First-principles data

| Formula | Space group | System | experiment | Theory | Atomic volume [Å³ per atom] |
|---|---|---|---|---|---|
| ordered Ta0.5Nb0.5C | P-6m2 | - | - | PBEsol | 12.9 |
| SrAl2HfO6 | P4/mmm | - | - | MACE-MPA-0+D3(BJ) (machine-learned potential) | 10.1 |
| ordered Ga1.5Al0.5O3 | Cm | uniaxial strain ε = -2% along [010] | - | GFN1-xTB (tight binding) | 11.0 |
| Bi2Te3 | R-3m | ε_biax = +2% in the (0001) plane | unstrained Bi2Te3 (R-3m): volume 33.87 Å³/atom (diffraction) | PBE+D3(BJ) | 34.2 |
| cubic LaAlO3 | Pm-3m | uniaxial strain ε = -1% along [001] | unstrained LaAlO3 (Pm-3m): volume 11.11 Å³/atom (diffraction) | PBE+D3 | 10.9 |
| ZrNi | R-3m | at 7.5 GPa | ZrNi (Cmcm) at ambient pressure: volume 16.65 Å³/atom (diffraction) | PBE | 16.6 |
| ScGa3C | Pm-3m | - | - | SCAN | 16.1 |
| RbAgSe | F-43m | - | - | SevenNet-l3i5 (machine-learned potential) | 31.8 |
| Sr8VGe2O14 | C2 | - | - | PBE+U | 15.5 |
| Pb3GeSn2 | P3m1 | - | - | rev-vdW-DF2 | 37.2 |
| WNb3S8 | P-6m2 | - | - | GFN1-xTB (tight binding) | 16.5 |
| TiTaSi2 | R-3m | - | - | PBE | 16.8 |